Computed values

triclinic RbPCl₃F (P1) by r2SCAN → Voigt–Reuss–Hill shear modulus 3.09 GPa, Hill-averaged Young's modulus 8.35 GPa, isotropic Poisson ratio (VRH) 0.352, polycrystalline longitudinal elastic wave velocity vl 2.414 km/s, polycrystalline transverse sound velocity 1.155 km/s
monoclinic CaYAgS₃ (C2/m) by PBEsol → computed minimum vertical band gap 0.549 eV
LiNbO3-type LiTaO₃ by PBEsol (remark: doubtful: two programs disagree under PBEsol) → directionally averaged lattice thermal conductivity κL at 300 K 5.901 W/m-K, basal-plane (⊥ c) lattice thermal conductivity at T = 300 K 5.198 W/m-K, mean phonon thermal conductivity κph at 300 K, excluding phonon-isotope scattering 5.912 W/m-K [measured: thermal conductivity 4.2 W/(m K) (single crystal), thermal conductivity 4.04 W/(m K) (single crystal, manufacturer's value)]
monoclinic CaCuO₂ (C2/m), on the lattice of CaAuO2 by MACE-MPA-0 (machine-learned potential) → highest zone-center phonon frequency of the computed cell 547.7 cm-1
delafossite CuInO₂ (R-3m), +1.5% uniaxial strain along [11-20], other dimensions held by AM05 → energy difference ΔE with respect to the unstrained lattice 1.511 meV atom⁻¹, uniaxial tensile stress (negative in compression) 2.512 GPa
rhombohedral SrCd₃C₄N₈ (R-3m) by PBEsol → static dielectric constant 11.5
Ga2PN (P4/mmm), -1.2% biaxial strain in the (001) plane by HSE06 → lowest zone-centre optic mode frequency (negative when imaginary) -261.5 cm-1
rhombohedral TiHf₂Nb₃C₃ (R3), on the lattice of TiTa2Nb3C3 by HSE06 → mean density of states in a window of roughly ±0.2 eV centred on EF 0.716 states/eV per atom
monoclinic Ag₂SrI₄ (C2/m) by LDA → electron band mass 0.27 mₑ
Ag2InGaSe4 (I-4) by HSE06 → computed band gap 1.16 eV [measured: AgGa0.5In0.5Se2 (alloy, I-42d): band gap 1.4 eV (optical transmission edge)]
monoclinic VRh (P2/m) by r2SCAN → average V-site bond length (12 nearest neighbors) 2.682 angstrom
HfZr3Pd2 (P4mm) by HSE06 → formation energy -0.57 eV atom⁻¹
monoclinic Hg₃Zn₃Se₄Te₂ (Cm), at 1 GPa by r2SCAN → lowest zone-centre optic mode frequency (negative when imaginary) 15.55 cm-1
orthorhombic InCu₅Sn₂ (Amm2) by HSE06 (remark: doubtful) → mean density of states in a window of roughly ±0.2 eV centred on EF 0.192 states/eV per atom
tetragonal SrScSn (P4/nmm) by PET-OMAD-S (machine-learned potential) → lowest zone-centre optic mode frequency (negative when imaginary) 76.21 cm-1
tetragonal CuSbSiTe₄ (I-4) by HSE06 → mean atomic volume 33.9 Å³/atom
cubic Cs₂AgPbF₆ (Fm-3m) by SevenNet-l3i5 (machine-learned potential) → polycrystalline longitudinal elastic wave velocity vl 3.327 km/s, polycrystalline transverse sound velocity 1.432 km/s, elastic Debye temperature θD 175.3 K
cubic Cs₃SO₄F (P-43m) by PBEsol+D4 → Voigt–Reuss–Hill shear modulus 12.33 GPa, Hill-averaged Young's modulus 32.33 GPa, elastic stiffness coefficient c11 44.71 GPa, elastic stiffness coefficient c12 20.33 GPa, elastic stiffness coefficient c44 12.43 GPa
GaBr2 (C2/m) by LDA (remark: doubtful: it relaxed to a cell whose proportions differ from the given one's by over 8%) → lowest zone-centre optic mode frequency (negative when imaginary) 30.05 cm-1
orthorhombic KZrF₅ (Immm), -1.5% biaxial strain in the (001) plane by PBEsol → mean atomic volume 19.7 Å³/atom [measured: unstrained KZrF5 (P-1): volume 13.64 Å³/atom (293 K, diffraction)]
NaNiO2 (P21/c), +3% shear strain between [100] and [010] by r²SCAN+rVV10 → maximum atom-resolved spin moment 0.864 μB, energy difference ΔE with respect to the unstrained lattice 1.785 meV atom⁻¹, shear component of the stress tensor 1.966 GPa [measured: unstrained NaNiO2 (monoclinic Jahn-Teller distorted layered structure, C2/m): ordered moment 1 μB (powder, for Ni, neutron diffraction)]
hexagonal CaCdOS (P6₃mc) by HSE06 → lowest zone-centre optic mode frequency (negative when imaginary) 51.24 cm-1
monoclinic ordered ZnTe₀.₅Se₀.₅ (Cm) by PBEsol → mean atomic volume 29.8 Å³/atom
LuNiZn4 (P-6m2) by PBEsol → ρ0λ within the basal plane 13.16 10⁻¹⁶ Ω m², c-axis resistivity scaling figure of merit (ρ0λ) 10.10 10⁻¹⁶ Ω m², isotropic Poisson ratio (VRH) 0.273, polycrystalline longitudinal elastic wave velocity vl 4.577 km/s, polycrystalline transverse sound velocity 2.559 km/s, elastic Debye temperature θD 343.4 K
trigonal Hg₄Zn₂S₃Se₃ (P3m1) by Stillinger-Weber (force field) → elastic stiffness coefficient c44 22.78 GPa, isotropic Poisson ratio (VRH) 0.332, polycrystalline longitudinal elastic wave velocity vl 3.772 km/s, polycrystalline transverse sound velocity 1.890 km/s, elastic Debye temperature θD 216.6 K
trigonal SrCu₂Te₂ (P-3m1) by SevenNet-l3i5 (machine-learned potential) → mean atomic volume 26.0 Å³/atom
cubic Mn₃Sn (Pm-3m) by SevenNet-0 (machine-learned potential) (remark: not the ground state) → mean atomic volume 14.7 Å³/atom [measured: Mn3Sn (P63/mmc): volume 15.77 Å³/atom (diffraction)]
rhombohedral ordered SnS₀.₂Se₀.₆Te₀.₂ (R3m), -1.5% uniaxial strain along [0001] by r2SCAN → computed band gap 0.00 eV
Li2SnO3 (Cmc21) by DSH → computed band gap 5.35 eV
orthorhombic BeBr₂ (Ibam) by HSE06+D3(BJ) → computed band gap 6.60 eV
trigonal Au₂CrO₂ (P-3m1), -1% biaxial strain in the (0001) plane by PBEsol (remark: doubtful) → mean density of states in a window of roughly ±0.2 eV centred on EF 0.527 states/eV per atom
rhombohedral ordered Hg₀.₈Zn₀.₂Se₀.₄Te₀.₆ (R3m), -3% biaxial strain in the (11-20) plane, other dimensions held by HSE06 → computed band gap 0.00 eV